Simulation summary

formula	space group	method	result	observed
C11H14Cl3NO3	P21	r2SCAN + spin-orbit coupling	spin-orbit-induced spin splitting in the valence band 0.00 meV; conduction band spin-splitting energy 0.00 meV	-
CaCrO4 (calcium chromate(VI))	Cmcm, orthorhombic	r2SCAN	B0 46 GPa	CaCrO4 (I41/amd): bulk modulus 103.7 GPa (powder, energy-dispersive X-ray diffraction in a diamond anvil cell)
LaMg3In4	P4/mmm	r2SCAN	ωp 4.69 eV; Fermi velocity vF (rms) 7.52 ×10⁵ m/s; ρ0 × λ 17.8 ×10⁻¹⁶ Ω m²; plasma frequency along the direction where it is lowest 4.63 eV; maximum plasma frequency 4.72 eV; ρλ product along the best axis 17.4 ×10⁻¹⁶ Ω m²	-
Ga5Ag3	Imm2, orthorhombic	r2SCAN	CIELAB lightness L* 92; CIE a* 0.00; CIELAB yellow-blue coordinate b* 2; C*ab 2	-
WTiZnBa3O9	P6_3mc, hexagonal	r2SCAN	mean atomic volume 13.8 Å³/atom	-
LaAc4N5	I4	r2SCAN	number of electrons in occupied 5d states per La atom 1.5; VBM-referenced center of mass of the occupied La 5d partial DOS -1.98 eV; number of electrons in occupied 4f states per La atom 0.2; VBM-referenced center of mass of the occupied La 4f partial DOS -1.52 eV; number of electrons in occupied 6d states per Ac atom 1.4; VBM-referenced center of mass of the occupied Ac 6d partial DOS -2.00 eV	-
Fe4Ru8Ga3Ge	R-3m	r2SCAN	average Fe Bader charge 0.63 e; average Ru Bader charge -0.51 e; average Ga Bader charge 0.44 e; average Ge Bader charge 0.25 e	-
InPdSr	C2/m, monoclinic	r2SCAN	R at λ = 450 nm 45 %; R at λ = 550 nm 60 %; R at λ = 633 nm 68 %; R at λ = 650 nm 69 %	-
Hf5P2Te4	R-3m, rhombohedral	r2SCAN+rVV10	ε″ (interband, 3 eV) 14; ε″ (interband, 5 eV) 8.5	-
In5Rh6Hf	Cmmm, orthorhombic	r2SCAN	DOS at EF 0.30 per eV per atom	-
Sn2AgTeS3	R-3m, rhombohedral	r2SCAN+rVV10 shifted to the HSE06 gap	static refractive index n(0) 3.05; ε∞ 9.31; 589 nm refractive index 3.42; long-wavelength birefringence 0.116; birefringence at 589 nm 0.002; direct-transition absorption onset at α = 1 × 10⁴ cm⁻¹ 1.33 eV	-
VLiNa4I8	Cmmm, orthorhombic	r2SCAN+U+rVV10	average Bader volume of Na 9.8 Å^3; average Bader volume of Li 4.5 Å^3; average Bader volume of V 12.0 Å^3; average Bader volume of I 52.4 Å^3	-
RhTlCl6	C2, monoclinic	r2SCAN+rVV10 shifted to the HSE06 gap	direct-transition absorption onset at α = 1 × 10⁴ cm⁻¹ 2.96 eV; calculated absorption onset relative to the band gap 0.10 eV; direct-transition absorption onset at α = 10 × 10⁴ cm⁻¹ 3.21 eV; direct-transition absorption coefficient α(589 nm) 0.00 per μm; photovoltaic efficiency limit of a 0.5 μm film from direct optical transitions 4.8 %	-
HfTi3Ru4	Pmmm	r2SCAN	B0 222 GPa	-
ZnCa2Sr	P4mm, tetragonal	r2SCAN	elastic constant C11 42.6 GPa; elastic constant C12 7.9 GPa; elastic constant C13 13.9 GPa; elastic constant C33 33.5 GPa; elastic constant C44 14.8 GPa; elastic constant C66 12.9 GPa	-
AlCo3Sc2	P6_3/mmc, hexagonal	r2SCAN	electric field gradient Vzz at Sc -0.19 ×10²¹ V/m²; (Vxx − Vyy)/Vzz at the Sc site 0.00; Sc quadrupolar coupling constant CQ (absolute value) 1.00 MHz; highest ν_NQR(Sc) 0.214 MHz; electric field gradient Vzz at Co -0.92 ×10²¹ V/m²; (Vxx − Vyy)/Vzz at the Co site 0.02	-